Calculated properties

[hybrid DFT (HSE06)] Be3Zn2Se5 (R3m), lattice fixed to that of Be3Zn2S5: calculated band gap E_g = 2.50 eV
[DD-RSH-CAM+SOC] Hg6SeSTe4 (C2): calculated band gap E_g = 1.46 eV
[SCAN+rVV10] RuZr (R-3m): calculated band gap E_g = 0.00 eV
[evGW0@r²SCAN] ordered BaTeSe0.5S0.5 (P1): calculated band gap E_g = 1.98 eV
[DFT-PBEsol] CaRh2 (Fd-3m): calculated band gap E_g = 0.00 eV [expt.: band gap = 0 eV (C15, a metal, no gap)]
[GW (G0W0 from HSE06)] K2CaHfS4 (P2/m): calculated band gap E_g = 2.98 eV
[DFT (r2SCAN)] Sr2TlInBr5Cl (P1): calculated band gap E_g = 3.92 eV
[CAM-B3LYP] MgCd5S3Se3 (P3m1): calculated band gap E_g = 4.46 eV
[mBEEF] YScAl2N4 (C2/m): calculated band gap E_g = 1.39 eV
[DFT (r2SCAN)] Pt5Pb3 (Cmmm): calculated band gap E_g = 0.00 eV
[rVV10] RhBr3 (C2/m), at 2 GPa: calculated band gap E_g = 0.97 eV
[hybrid DFT (HSE06)] Zr2Co2Ag (Immm), biaxially strained by +1.5% in the (001) plane (remark: doubtful: it relaxed to a cell whose proportions differ from the given one's by over 8%): calculated band gap E_g = 0.00 eV
[mBJ] wolframite-type gallium niobate: calculated band gap E_g = 4.09 eV
[hybrid DFT (HSE06)] Ga2Al3P5 (Cm), on the lattice of Ga2Al3As5: calculated band gap E_g = 2.47 eV
[GAM] CuGa3As2Te2 (P-4m2): calculated band gap E_g = 0.00 eV
[HSE03] NbCo2Ga (I4/mmm): calculated band gap E_g = 0.00 eV
[mBEEF] Pb2Sn2Se3Te (Pmmm): calculated band gap E_g = 0.00 eV
[DFT (LDA)] Al2PNbO8 (Cmmm): calculated band gap E_g = 0.69 eV
[DFT (LDA)] InTe (indium monotelluride) (R3m), -4.5% (0001) biaxial strain, out-of-plane dimension fixed: calculated band gap E_g = 0.29 eV [expt.: unstrained InTe (tetragonal TlSe-type, I4/mcm): band gap = 0.4 eV (77 K, scanning tunnelling spectroscopy)]
[hybrid DFT (HSE06)] PNO (I2_12_12_1): calculated band gap E_g = 6.80 eV
[r²SCANh] K6B2AsP3 (P1): calculated band gap E_g = 2.47 eV
[r²SCAN+rVV10] rhombohedral nickel trifluoride (R-3c): calculated band gap E_g = 0.00 eV
[hybrid DFT (HSE06)] WVC2 (R-3m): calculated band gap E_g = 0.00 eV
[DD-r²SCANH] ordered Zn0.5Cd0.5AlCl4 (P1): calculated band gap E_g = 5.60 eV
[GLLB-SC] AlB3N4 (P-43m), external pressure of 8 GPa: calculated band gap E_g = 5.89 eV
[evGW0@r²SCAN] Al2S2Se (I4_1md): calculated band gap E_g = 4.79 eV
[hybrid DFT (HSE06)] RbLi2InCl6 (R-3): calculated band gap E_g = 5.41 eV
[DD-PBE0] BeZn3S2Se2 (Cmm2): calculated band gap E_g = 3.37 eV
[r²SCAN-L] Ca2CuAuGa (Cm): calculated band gap E_g = 0.00 eV
[hybrid DFT (HSE06)] AlB2N2P (I-4m2), +3% axial strain along [001] at fixed cross-section: calculated band gap E_g = 2.24 eV
[r²SCAN+rVV10] MgZr3N (Pmmm), -3.6% uniaxial strain along [100], other dimensions held: calculated band gap E_g = 0.00 eV
[DD-r²SCANH] LiAlSe2 (P-3m1), on the lattice of LiAlS2: calculated band gap E_g = 2.94 eV [expt.: unstrained LiAlSe2 (Pna21): band gap = 3.6 eV (powder, optical band gap)]